Calculated properties

With DFT (PBEsol), we obtain for Ar_{i} migration in orthorhombic hafnium(IV) oxide (HfO2) [Pca21, #29] (path: the lowest for long-range travel along one line, charge 0) (remark: not checked against measurements) a lowest principal value of the saddle's elastic dipole less the ground state's orientation average (positive if it expands the crystal) of -13.5 eV, a middle principal value of the saddle's elastic dipole less the ground state's orientation average (positive if it expands the crystal) of 4.6 eV and a highest principal value of the saddle's elastic dipole less the ground state's orientation average (positive if it expands the crystal) of 4.8 eV.
With rev-vdW-DF2, we obtain for Ir on W's site in free-standing monolayer 2H-WSe2 (remark: such values missed their lab check) a transition level above valence band (0/-1) of 1.14 eV, a transition level below conduction band (0/-1) of 0.46 eV, a transition level relative to the vacuum level (0/-1) of -4.17 eV, a transition level above valence band (-1/-2) of 2.16 eV, a transition level below conduction band (-1/-2) of -0.56 eV and a transition level relative to the vacuum level (-1/-2) of -3.15 eV.
Calculations on one impact of a neutral 25 eV He atom on bare W(100) (incident along the normal, on a line that passes 1.18 Å from W at the top and 1.37 Å from W 1.5 Å below the top, slab at 0 K) with r2SCAN molecular dynamics (remark: one trajectory, not a mean) yield a kinetic energy of the atoms that stay (at the run's end, after 136 fs) of 1.53 eV, a gain in potential energy (at the run's end, after 136 fs) of 2.18 eV and an energy carried off by the damping that stands for the surrounding solid (at the run's end, after 136 fs) of 0.36 eV.
Calculations on polar orthorhombic (Pca21) ZrO2 with Lu on 6.25% of the cation sites and compensating vacancies on 1.56% of the O sites (stress-free, one quasi-random Zr30Lu2O63 cell) with DFT-LDA yield a mean static permittivity (at fixed strain) of 24.5, a static permittivity along the long axis a (at fixed strain) of 20.9, a static permittivity along b (at fixed strain) of 26.0 and a static permittivity along the polar axis c (at fixed strain) of 26.7.
Calculations on gaseous MoCl(PMe3)2 (name: chlorobis(trimethylphosphine)molybdenum) with binary-encounter-Bethe (BEB) theory on Hartree-Fock orbitals with an ωB97M-V threshold (remark: not checked against measurements; Hartree-Fock's electronic state may differ from DFT's) yield an electron-impact ionization rate coefficient (Maxwellian electrons, kT = 2 eV) of 2.4e-15 m³/s, an electron-impact ionization rate coefficient (Maxwellian electrons, kT = 3 eV) of 1.2e-14 m³/s, an electron-impact ionization rate coefficient (Maxwellian electrons, kT = 5 eV) of 5.8e-14 m³/s and an electron-impact ionization rate coefficient (Maxwellian electrons, kT = 10 eV) of 2.6e-13 m³/s.
With ωB97M-V//ωB97X-D3(BJ), we obtain for dissociative ionization of gaseous CHFI into CFI + H⁺ + 2 e⁻ by electron impact (remark: not checked against measurements) a thermochemical threshold energy at 0 K of 16.78 eV.
Calculations on AlH(CH3)2I on Al/Sc-terminated Al3Sc(111) with rev-vdW-DF2 (remark: this method missed its lab check; some starts fell apart, so it may be short-lived) yield a formation energy (against Al(s), CH4(g), HI(g) and H2(g)) of -1.47 eV.
Calculations on BBB_ad → B2_ad + B_ad on δ-Ni2Si (100) (Ni-terminated, axes b < a < c) with harmonic transition-state theory on RPBE//rev-vdW-DF2 (remark: the saddle has no imaginary mode on a rigid slab; the surface itself rearranges) yield a log10 of the forward rate constant in s⁻¹ (200 °C) of 6.4, a log10 of the forward rate constant in s⁻¹ (300 °C) of 7.5, a log10 of the forward rate constant in s⁻¹ (400 °C) of 8.4 and a log10 of the backward rate constant in s⁻¹ (300 °C, per site at unit coverages) of 13.1.
Calculations on the reaction O-H* + Ru(EtCp)2 → O-Ru(EtCp)* + EtCpH (Ru(EtCp)2 = bis(ethylcyclopentadienyl)ruthenium) at a full inhibitor layer of (dimethylamino)dimethyl(3,3,3-trifluoropropyl)silane (bound by SiMe2(C2H4CF3)(NMe2) + H* → SiC5H10F3* + C2H7N; 0.7 per nm²) on methylated amorphous SiO2 with 2.8 × 10¹⁴ Si-CH3/cm² and 1.4 × 10¹⁴ OH/cm² (SiOCH model) (slab cell with a surface area of 1.45 nm²) with r2SCAN+rVV10 (remark: not checked against measurements; an unconfirmed saddle; includes a rearrangement of the surface; one patch of a glass that a learned potential made; the slab may have a lower form) yield a transition-state energy (relative to the separated reactants) of 1.86 eV, an activation barrier (from the adsorbed state) of 2.58 eV and a shift of the transition-state energy by the inhibitor (inhibited less uninhibited surface, each at its best site) of 0.68 eV.
Calculations on the reaction Si3H8* → SiH3SiHSiH3* + H* on Si-terminated tetragonal MoSi2(112) precovered with 16.9 Si per nm² (1.24 nm² cell) with rev-vdW-DF2 (remark: this method missed its lab check on clean surfaces' barriers; the layer has a lower arrangement that the search missed; the surface itself rearranges; counts from the reactant's rearranged layer; it binds differently on the clean surface) yield an energy of the transition state less that on the clean surface, both relative to the gas of -0.11 eV.
Calculations on a free-standing 5.07 nm thick (111) film of Al [Fm-3m] (22 atomic layers, 300 K, current along [1-21]) with PBEsol on rescaled r2SCAN geometries (remark: not checked against measurements) yield a ballistic conductance per width of 81.1 G₀/nm, a ballistic conductance per cross-sectional area of 1.23 ×10¹⁵ S/m², a ratio to the bulk's ballistic conductance per area of 0.821 and a ratio to the bulk's conductivity (at the same constant relaxation time) of 0.679.
Calculations on the short-circuited Ru(0001)/Pca2_1-Hf0.5Zr0.5O2(111)/Ru(0001) heterostructure (6 cation planes thick, ordered alloy, hcp Ru strained to fit the film, abrupt single-domain model, polarization counted from cubic fluorite, with 1/2 O removed and 1/2 F added for each outermost cation at its top interface, polarized toward the top interface, at the interface that the polarization points away from) with r2SCAN+rVV10 (remark: not checked against measurements) yield an areal density of contacts from the film's Hf to the electrode's Ru of 15.5 per nm², a shortest length of contacts from the film's Hf to the electrode's Ru of 2.99 Å and a mean length of contacts from the film's Hf to the electrode's Ru of 3.42 Å.
Calculations on the (111) facet of cubic iridium (Ir) [Fm-3m, #225] (15.5 Å thick slab, relaxed (1×1) surface, cleaved between atomic layers 2.22 Å apart) with r2SCAN meta-GGA yield a work function of 5.51 eV. When Ir (fcc, Fm-3m) is measured, the work function is 5.76 eV ((111) face, listed as experimental).
Calculations on the reaction Ru(chd)(CO)3 → Ru(chd)(CO)2* + CO (Ru(chd)(CO)3 = tricarbonyl(1,3-cyclohexadiene)ruthenium) on a-Si3N4 with 4.3 NH2/nm² and 4.3 NH/nm² (10 Pa gas pressure, 1.16 nm² cell) with transition-state theory on optB88-vdW//r2SCAN+rVV10 (remark: r2SCAN+rVV10 missed its lab check on sticking probabilities; its edge-sharing tetrahedra may be unusually reactive; one patch of a glass that a learned potential made; the slab has a lower form) yield a Arrhenius activation energy of the reaction from the adsorbed state (250 °C) of 1.53 eV, a log10 of the rate constant of the reaction from the adsorbed state in s⁻¹ (250 °C) of -1.6, a log10 of the reverse rate constant in s⁻¹ (250 °C) of 6.4 and a log10 of the reaction probability per collision (250 °C) of -11.5.
Calculations on the aqueous SiH2(GeH3)-GeH3 + H3PO4 reaction (Si–Ge cleavage, SiGe cluster model) (explicit solvation by 3 further H2O, 1 mol dm⁻³ etchant, direct mechanism involving no adduct, as an alternative to the lowest route found) with LC-ωPBE-D3(BJ)/SMD//B3LYP-D4 (remark: this method missed its lab check; ωB97M-V's barriers for Ge and SiGe are far above those from measured etch rates) yield a Gibbs energy barrier at 25 °C (largest rise from the reactants or any minimum reached first) of 127.6 kJ/mol.
With transition-state theory on r2SCAN+rVV10, we obtain for one H2 molecule on free-standing graphene with a 21.8° tilt boundary of pentagons and heptagons (remark: not checked against measurements; rough, by a factor of ten or more; no tunnelling) a log10 of the rate of crossing the barrier through the sheet in s⁻¹ (per opening, from the gas at 1 bar, 25 °C) of -126.6, a log10 of the prefactor for crossing the barrier through the sheet in s⁻¹ (per opening, from the gas at 1 bar, 25 °C) of 0.0, a log10 of the rate of crossing the barrier through the sheet in s⁻¹ (per opening, from the gas at 1 bar, 400 °C) of -52.7 and a log10 of the prefactor for crossing the barrier through the sheet in s⁻¹ (per opening, from the gas at 1 bar, 400 °C) of 3.3.
With PBE0-D3(BJ)//ωB97X-D3(BJ), we obtain for the formation of AlH(SiH2CH3)(CH3) from AlH(CH3)2 and SiH2 via gas-phase insertion a reaction enthalpy at 298 K of -239.5 kJ/mol.
Calculations on MoOCl4 adsorbed on a full inhibitor layer of butylphosphonic acid (bound by BuPO3H2 → PC4H10O3* + ½ H2; 5.9 per nm²), less one molecule per cell, on clean molybdenum (110) surface (10 Pa gas pressure, 1.54 nm² cell) with transition-state theory on r2SCAN+rVV10 (remark: not checked against measurements; each molecule is taken to wait as the bound ion; the adsorbed precursor is ionized, so this holds only at about one per cell; the reference layer relaxed to a lower form; with estimated vibrations) yield a log10 of the equilibrium fractional coverage by the intact molecule, ignoring reactions (400 °C) of 0.0.
Calculations on CHC adsorbed on IrSi(011) with Si termination (axes b < a < c) (lateral cell area: 1.57 nm²) with rev-vdW-DF2 (remark: not checked against measurements) yield a mean formation energy per adsorbate (0.6 per nm², against CH4(g) and H2(g)) of 3.19 eV, a mean formation energy per adsorbate (2.5 per nm², against CH4(g) and H2(g)) of 3.13 eV and a mean formation energy per adsorbate (10.2 per nm², against CH4(g) and H2(g)) of 3.80 eV.
Calculations on the PbO + F⁺ dissociation channel of isolated PbOF⁺ with ωB97M-V//ωB97X-D3(BJ) (remark: not checked against measurements; unsure, as CCSD(T) disagrees; a ground state's spin is unsure) yield a dissociation energy at 0 K of 10.60 eV.
With rev-vdW-DF2//r2SCAN+rVV10, we obtain for the removal of one surface atom as SiH3(g) on Si(110) with a full top-site H termination (one H per top Si atom) after adsorbing 4.8 H per nm² (A = 1.25 nm² per surface cell) (remark: not checked against measurements; a rebuilt layer, which a real surface needn't reach; an upper bound) a removal energy (at the easiest site found, with any ligands taken from the surface) of 2.80 eV.
Calculations on atomic I adsorbed on Sc/Si-terminated ScSi(010) (axes c < a < b) with detailed balance with unit sticking on rev-vdW-DF2 (remark: this method missed its lab check on binding energies; the program warned about an electronic state) yield a log10 of the desorption rate constant in s⁻¹ (200 °C) of -26.7, a log10 of the desorption rate constant in s⁻¹ (300 °C) of -19.7 and a log10 of the desorption rate constant in s⁻¹ (400 °C) of -14.7.
With r2SCAN meta-GGA, we obtain for an O atom (bonded to 1 In and 2 Ga; 2.51 Å from the defect) at an O vacancy (charge 0; the missing O was bonded to 1 Ga and 2 Zn; nearest metals Ga at 1.5 Å, Zn at 1.6 Å, Zn at 1.7 Å, Zn at 3.2 Å and Ga at 3.3 Å) in amorphous multicomponent oxide with In, Ga and Zn cations in a mole ratio of 1:1:2 (remark: such values missed their lab check; a learned potential made the glass) a quadrupole coupling C_Q of ¹⁷O of 4.80 MHz and a field-gradient asymmetry η of 0.68.
Calculations on a Zn atom (neighbours O at 1.91, 1.94, 2.03 and 2.03 Å; nearest metal Zn at 2.94 Å; 4.0 Å from the defect) at an O vacancy (charge +2; the missing O was bonded to 4 In; nearest metals In at 2.1 Å, In at 2.3 Å, In at 2.6 Å, In at 2.7 Å and Zn at 3.0 Å) in amorphous In-Zn oxide (In:Zn = 1:1) with LAK ΔSCF on r2SCAN geometries (remark: not checked against measurements; a learned potential made the glass; includes a lasting rearrangement of the glass; without the cell's charged background, about 0.2 eV higher per unit of positive charge) yield a core-level Zn 2p binding-energy shift (relative to its element's mean in the defect-free film) of -0.06 eV.